{"formula": "NbTi3O8", "sg": "#12", "xc": "r2SCAN", "remark": "doubtful: the average over energy may be far from the value at the Fermi level itself, and can even change the other way", "N(E) within ~0.4 eV of E_F [states/eV per atom]": 0.324, "spin polarization near the Fermi level [%]": 52.97}
{"formula": "Al5InSb4As2", "sg": "#8", "xc": "PBEsol", "CBM effective mass [m_0]": 0.12}
{"formula": "CsCl-type AlPd", "case": "ε_[110] = -0.8%, uniaxial", "xc": "PET-OMAD-S (machine-learned potential)", "elastic strain energy [meV/atom]": 0.436, "applied uniaxial stress (σ > 0 for tension) [GPa]": -1.200}
{"formula": "ZrSnS4", "case": "sheet", "xc": "r2SCAN", "minimum optical phonon frequency ω_min at the Γ point (imaginary modes negative) [1/cm]": 43.62}
{"formula": "SrCl2", "sg": "#58", "case": "in the CaCl2 lattice", "xc": "HSEsol", "calculated lowest direct band-gap energy E_dir [eV]": 6.867, "measured": "unstrained SrCl2 (Fm-3m): band gap = 7.5 eV (Cl K and L2)"}
{"formula": "NaCl-type TlI", "xc": "PBEsol", "average volume per atom [Å3/atom]": 40.7, "measured": "TlI (Pm-3m): volume = 36.99 Å³/atom (diffraction)"}
{"formula": "Hf2GeSiO8", "sg": "#65", "xc": "MACE-MPA-0 (machine-learned potential)", "bulk modulus K [GPa]": 212}
{"formula": "ordered GeS0.75Se1.25", "sg": "#5", "case": "-1% isotropic strain within the (001) plane", "xc": "optB88-vdW", "CBM effective mass [m_0]": 0.55}
{"formula": "Ga4TeSe3", "sg": "P3m1", "case": "-2.25% uniaxial strain along [1-100], other dimensions held", "xc": "PET-OMAD-S+D3(BJ) (machine-learned potential)", "elastic strain energy [meV/atom]": 3.483, "applied uniaxial stress (σ > 0 for tension) [GPa]": -2.121}
{"formula": "CuAgInSn", "sg": "#156", "xc": "PBEsol", "average volume per atom [Å3/atom]": 20.7}
{"formula": "LuYIr6B4", "sg": "P6/mmm", "xc": "PBE", "N(E) within ~0.4 eV of E_F [states/eV per atom]": 0.355}
{"formula": "CdCl2-type CoCl2", "xc": "rVV10", "Hill-averaged shear modulus G_H [GPa]": 12.29, "Young's modulus (Voigt–Reuss–Hill average) [GPa]": 32.33, "C11 [GPa]": 70.48, "C12 [GPa]": 30.66, "C13 [GPa]": 12.59, "C33 [GPa]": 34.26}
{"formula": "SrCo2Nb2O9", "sg": "Cmc21", "xc": "PBE+U", "heat of formation [eV per atom]": -2.42}
{"formula": "ordered Ta0.5Nb0.5Ru3", "sg": "#123", "case": "+1.6% (001) biaxial strain, out-of-plane dimension fixed", "xc": "LAK", "N(E) within ~0.2 eV of E_F [states/eV per atom]": 1.058}
{"formula": "bcc Sb", "xc": "MACE-MPA-0 (machine-learned potential)", "bulk modulus K [GPa]": 64, "measured": "Sb (rhombohedral, R-3m): bulk modulus = 38.2 GPa"}
{"formula": "Ni4Ti3Al", "sg": "#229", "xc": "LAK", "average volume per atom [Å3/atom]": 13.6}
{"formula": "Zr2V3W4Mo", "sg": "#35", "xc": "PBEsol", "heat of formation [eV per atom]": 0.04}
{"formula": "In3Al2P4Sb", "sg": "#8", "xc": "HSE06", "calculated band gap [eV]": 1.59}
{"formula": "Ta2O5", "sg": "#65", "xc": "PBEsol", "remark": "doubtful", "CBM effective mass [m_0]": 0.39}
{"formula": "wurtzite GaN", "sg": "#186", "case": "ε_[0001] = -1%, uniaxial", "xc": "GFN1-xTB (tight binding)", "elastic strain energy [meV/atom]": 0.750, "applied uniaxial stress (σ > 0 for tension) [GPa]": -1.845}
{"formula": "Mo3Ru5", "sg": "#25", "xc": "PET-OMat-S (machine-learned potential)", "average volume per atom [Å3/atom]": 14.5}
{"formula": "KAgBr2", "sg": "P-3m1", "xc": "HSE06@PBE", "calculated lowest direct band-gap energy E_dir [eV]": 3.691}
{"formula": "B3AlN2Sb2", "sg": "#25", "xc": "PBEsol", "N(E) within ~0.2 eV of E_F [states/eV per atom]": 0.201}
{"formula": "AlB3P4", "sg": "P-6m2", "xc": "MACE-MPA-0+D3(BJ) (machine-learned potential)", "remark": "doubtful: it relaxed to a cell whose proportions differ from the given one's by over 8%", "average volume per atom [Å3/atom]": 15.6}